First-principles data

rock-salt SrO (Fm-3m)
functional: PBEsol
formation energy: -2.8 eV atom⁻¹
experimental value: formation enthalpy = -592 kJ/mol (298 K)

ordered Sn0.5Ge0.5Se2 (Cmmm)
functional: PBEsol
remark: doubtful: it includes the strain energy of another functional's geometry
formation energy: 0.0 eV atom⁻¹

ordered Sn0.5Ge0.5Se0.25Te0.75 (Cm)
functional: r2SCAN
remark: doubtful: it includes the strain energy of another functional's geometry
formation energy: -0.2 eV atom⁻¹

MgNb2O6 (magnesium niobate) (P21/c)
functional: PBE
remark: doubtful: it includes the strain energy of another functional's geometry
formation energy: -2.7 eV atom⁻¹
experimental value: MgNb2O6 (Pbcn): formation enthalpy = -2576 kJ/mol, or -2.966 eV/atom (powder, DSC heat of reaction of MgO with Nb2O5)

ordered Rb0.5K0.5H2N (Pm)
functional: PET-OMat-S (machine-learned potential)
formation energy: -0.4 eV atom⁻¹

EuMnO2 (R-3m)
functional: PBE
remark: not the ground state
formation energy: -2.0 eV atom⁻¹

ordered Sn1.5Ge3.5C (Cm)
functional: optB86b-vdW
formation energy: 0.5 eV atom⁻¹

cubic lead hafnate (Pm-3m)
functional: AM05
remark: doubtful: it includes the strain energy of another functional's geometry
formation energy: -2.5 eV atom⁻¹